DFT results

crystal  symmetry  case  method  remark  result  experimental value
Pd  -  -  DFT-PBE  -  near-Fermi-level density of states (DOS, window half-width ≈ 0.2 eV) 2.264 states/eV per atom; average Fermi velocity 2.770 10⁵ m/s; modulus of rigidity (Hill average) 46.51 GPa; Young's modulus E in the Hill approximation 127.8 GPa; elastic modulus C11 202.6 GPa; elastic modulus C12 151.6 GPa  shear modulus 43.5 GPa (fcc), Young's modulus 123 GPa (polycrystal, 293 K), C11 224.5 GPa (single crystal), C12 176 GPa (single crystal, 300 K)
tetragonal W2N  I4_1/amd, No. 141  -  PW91  -  near-Fermi-level density of states (DOS, window half-width ≈ 0.2 eV) 0.563 states/eV per atom  -
Al4N3P  P-43m  -  PET-OMAD-S (machine-learned potential)  without LO-TO splitting  top zone-centre optical mode 568 cm⁻¹  -
hexagonal ZrTiWC  P-6m2, No. 187  -  DFT (LDA)  -  near-Fermi-level density of states (DOS, window half-width ≈ 0.2 eV) 0.804 states/eV per atom  -
trigonal CuAlTe2  P3m1, No. 156  +1% biaxial strain in the (0001) plane  DFT-PBEsol  -  strain along the (0001) plane normal -0.558 %  -
tetragonal BaO2  I4/mmm  +3.6% shear strain between [001] and [100]  PBEsol+D3(BJ)  -  directionally averaged hole effective mass (harmonic mean) 3.128 m₀  -
rhombohedral SrZnSn2O6  R3, No. 146  on the lattice of ZnCdSn2O6  PW91+U  -  theoretical bandgap energy 1.94 eV  -
Rb2TaNbO6  P4/mmm  -  DFT (LDA)  -  elastic modulus C33 448.1 GPa; elastic modulus C44 110.1 GPa; VRH Poisson's ratio 0.236; longitudinal sound speed in the polycrystalline material 7.414 km/s; polycrystalline transverse sound velocity 4.359 km/s; θD from elastic constants 616.1 K  -
hexagonal TaNbN2  P-6m2, No. 187  -  WC  doubtful: it includes the strain energy of another functional's geometry  heat of formation -1.10 eV per atom  -
NbMoSSe3  P3m1  -  r2SCAN+rVV10  doubtful: it includes the strain energy of another functional's geometry  heat of formation -0.90 eV per atom  -
Y2AgGa  P4/mmm  at 3 GPa  PET-OMat-S (machine-learned potential)  -  minimum optical phonon frequency ω_min at the Γ point (imaginary modes negative) 98.79 cm⁻¹  -
2H-NbSe2  P63/mmc  -  r2SCAN+D3(BJ)  -  lattice parameter along the a axis 3.459 Å; c lattice constant 12.91 Å; crystal density 6.228 g/cm3; mean nearest-neighbour distance 2.598 Å  a = 3.45 Å (hexagonal), density 6.3 g/cm³ (2H)